Computed values

## NaBaScSi2O7 (P21/m), N substituting for O (site 1 of 5), 1 in 14
revPBE0 results
remark: doubtful
computed widest DOS gap near the Fermi level EF: 3.926 eV

## Ca2AlO4 (#139), Zn_Al center, 1 out of 5
HSE12 results
density of states N(E) averaged over approximately EF ± 0.4 eV: 0.276 states/eV per atom

## GeSi3C (#8), neutral v_C center (next to 1 Ge and 3 Si), 40-atom supercell
r2SCAN+SOC results
density of states N(E) averaged over approximately EF ± 0.4 eV: 0.137 states/eV per atom

## TiV3O6 (R3)
r²SCAN results
magnetic moment per atom: 0.70 Bohr magnetons per atom

## CaMgO6 (#5)
r²SCAN results
formation energy referenced to the Aea2 phases of CaO3 and MgO3: -15.20 meV per atom

## CoSi (#166)
r²SCAN results
bulk elastic modulus: 219 GPa
experimental value: CoSi (P213): bulk modulus 207 GPa

## NbVO5 (#62), Zr_V center, 1 out of 4
HSE results
computed widest DOS gap near the Fermi level EF: 2.423 eV
computed gap between the highest occupied and lowest unoccupied levels: 0.000 eV

## CrTi2Te4, film, in (110) orientation,, approximately 7 Å thick, indexed in the ordered unit cell, with Se on the outermost Te sites
r²SCAN results
density of states N(E) averaged over approximately EF ± 0.2 eV: 0.272 states/eV per atom
spin polarization P close to the Fermi level: 99.98 %
largest atomic spin magnetic moment: 3.742 μB

## TaPtSe2Te2 (#6), two-dimensional structure, 1 ML
optB88-vdW results
ΔHf: -0.30 eV per atom

## HfSnGe2O8 (Cmmm)
r²SCAN results
me*: 0.30 m0

## Sc2Au2Zn3, film, in (100) orientation,, approximately 9 Å thick, indexed in the ordered unit cell, with Cu on the outermost Au sites
HISS results
WF: 3.60 eV

## Ag3PTe4 (#31)
GGA-PBEsol results
volume per atom: 29.5 Å³ per atom

## TiNiZnIn (F-43m), (110) surface, 6.6 Å film
PET-OMat-S (machine-learned potential) results
surface energy: 1.04 J m-2

## Ag5Cu4 (#157), (10-10)-oriented surface, 16.5-Å-thick slab
MEAM (force field) results
surface energy: 0.92 J m-2

## GaAl6P7 (R3), In substituting for Al (site 2 of 2), 1 in 12
GLLB-SC results
computed widest DOS gap near the Fermi level EF: 2.779 eV
computed gap between the highest occupied and lowest unoccupied levels: 2.779 eV

## CoNi3B2 (Fmm2)
GGA-PBEsol results
density of states N(E) averaged over approximately EF ± 0.4 eV: 0.773 states/eV per atom
spin polarization P close to the Fermi level: -16.34 %
largest atomic spin magnetic moment: 0.583 μB